Calculated properties

We ran HSE06 on the (010) surface of Na3SbCo2O6 (space group C2/m) (thickness t = 4.5 Å) and found that its maximum site-projected spin moment is 2.559 μB.
We ran r2SCAN on the (010) surface of BaSnS3 (space group Pnma) (7.9 Å film) and found that its IP is 5.63 eV.
We ran r²SCAN+rVV10 on the (11-20) surface of CoPt2Ni4 (space group R3m) (thickness t = 6.5 Å) (remark: doubtful: it includes the strain energy of another functional's geometry) and found that its surface energy per unit area is 2.42 J/m2.
We ran PBEsol on a neutral copper-on-niobium antisite defect (CuNb) (14-fold site) in Nb3Ru4Cu (space group I4/mmm) (relative to the pure elements, supercell of 32 atoms) and found that its defect formation enthalpy ΔHf is 1.12 eV.
When a neutral W-on-Ir antisite in IrWO5 (space group Amm2) (28-atom cell) is calculated with HSE06, the N(E) within ~0.4 eV of EF is 0.218 states/eV per atom.
We ran PBEsol on Ca2IrPdN2 (space group Pmmm) and found that its N(E) within ~0.4 eV of EF is 0.420 states/eV per atom.
We ran PBEsol+SOC on Co substituting for Sn in pyrite-type SnO2 (space group Pa-3) (1 in 8) and found that its net magnetic moment of the simulation cell (spin only) is 1 μB, its maximum site-projected spin moment is 0.713 μB and its maximum absolute site-resolved orbital moment m_orb is 0.230 μB.
We ran optB88-vdW on cadmium at the aluminum position (CdAl) (next to 6 Al and 6 Rh) in Rh2Al5 (space group P6_3/mmc) (1 of 20 replaced) and found that its N(E) within ~0.4 eV of EF is 0.255 states/eV per atom.
We ran PBEsol on the (100) surface of YMnFeGe2 (space group I-4m2) (thickness t = 5.8 Å) and found that its vacuum work function is 4.05 eV.
When a neutral Sb vacancy (next to 3 S and 3 Se) in Sb4S3Se3 (space group P21/m) (40-atom cell) is calculated with r²SCAN+rVV10, the calculated max. energy gap near EF is 0.851 eV and the calculated energy gap between occupied and unoccupied states is 0.000 eV. Measurements on Sb4S3Se3 (alloy, Pnma) find a band gap of 1.33 eV (nanostructure, optical absorption).
When Au2AgAl (space group P4/mmm) is calculated with r²SCAN+D3(BJ), the N(E) within ~0.2 eV of EF is 0.249 states/eV per atom.
When NiPt3TiSi3 (space group Cmm2) is calculated with PET-OMat-S (machine-learned potential), the formation energy per atom is -0.55 eV per atom.
We ran r2SCAN on germanium at the phosphorus position (GeP) (next to 4 In) in In5GaP4As2 (space group P-4m2) (1 of 8 replaced) and found that its ΔE_sub is 1.55 eV.
When ordered SnSe0.5Te0.5 (space group Pmm2) is calculated with SCAN+rVV10, the cell volume per atom is 30.0 Å3/atom.
When ordered Ba0.5Ca0.5Mg2Bi2 (space group Cmmm) is calculated with PBEsol, the formation energy per atom is -0.54 eV per atom.
We ran r²SCAN+rVV10 on cobalt at the nickel position (CoNi) in ZrNiCuZn (space group F-43m) (1 of 8 replaced) and found that its ΔE_sub is 0.37 eV.
We ran PBEsol on V2Al3 (space group P4_132) and found that its N(E) within ~0.4 eV of EF is 0.965 states/eV per atom.
When a neutral magnesium-on-yttrium antisite defect (MgY) (site 1 of 2) in MgY8S4 (space group C2/m) (supercell of 26 atoms) is calculated with r²SCAN+D3(BJ), the N(E) within ~0.4 eV of EF is 0.678 states/eV per atom.
We ran PBEsol on CsHgBiF6 (space group P312) and found that its Hill shear modulus is 6.47 GPa, its Hill-averaged Young's modulus is 17.59 GPa, its C11 is 41.60 GPa, its C12 is 30.43 GPa and its C13 is 14.52 GPa.
We ran PBEsol on lead at the lutetium position (Pb_Lu) in zircon-type lutetium orthovanadate (space group I4_1/amd) (1 of 6 replaced) and found that its ΔE_sub is 7.95 eV.
When CaIrInGa2Al (space group Pmma) is calculated with HSE06 (remark: doubtful: it includes the strain energy of another functional's geometry), the formation energy per atom is -0.58 eV per atom.
We ran HSE06 on zinc at the nickel position (ZnNi) in Co2Pd3Ni (space group Cm) (1 of 6 replaced) (remark: doubtful: the cells may be in different spin or electronic states, so their differences needn't come from the stated change) and found that its ΔE_sub is -0.41 eV.
We ran LDA on the (001) surface of Ti2AlO5 (space group Cmcm) (4.8 Å film) and found that its vacuum work function is 3.56 eV.
We ran r²SCAN+rVV10 on LaFeAl2O6 (space group R3) (remark: not the ground state) and found that its maximum site-projected spin moment is 4.024 μB.